Experimentally, unstrained Ti3O5 (C2/m) has a band gap of 0.3 eV (single crystal, 295 K, onset of optical conductivity from polarized reflectivity).
Q: What does SCAN give for the titanium oxide Ti3O5 [C2/m, no. 12] ((100) in-plane biaxial strain of +0.5%)?
A: The computed bandgap is 0.00 eV.

Experiment gives unstrained BiPO4 (P21/m) a density of 6.323 g/cm³.
Task: estimate the GGA-PBEsol result for BiPO4 [Cmcm, no. 63] ((010) in-plane biaxial strain of +1.5%).
Answer: a 7.099 Å, cell length b 6.295 Å, unit-cell edge length c 7.293 Å, crystallographic density Dx 6.193 g/cc, ⟨dNN⟩ 1.687 Å and minimum first-shell coordination distance d_min of Bi 2.377 Å

Task: estimate the GGA-PBEsol result for natrite (Na2CO3).
Answer: computed min. direct gap 3.783 eV

Task: estimate the r2SCAN+rVV10 result for GeBi2Te4 [R-3m, no. 166].
Answer: minimum optical phonon frequency ω_min at the Γ point (imaginary modes negative) 29.68 cm-1